Computed values

Within HSE06@PBE, NbNO in I41md (-1.5% biaxial strain in the (001) plane) is found to have a calculated band gap of 2.51 eV. In experiments on NbNO (P21/c), the band gap is 2.1 eV (film). Within GFN1-xTB (tight binding), GeSi4C5 in R3m is found to have a volume of 11.5 Å³/atom. Al2GaSb2As in Imm2, No. 44 (+0.5% biaxial strain in the (001) plane) was studied in DFT-PBE, where its calculated band gap equals 0.46 eV. ordered In0.5Ga0.5Se in P-3m1, No. 164 (+2.4% biaxial strain in the (0001) plane) was studied in PBE+D3(BJ), where its strain normal to the (0001) plane equals -1.598 %.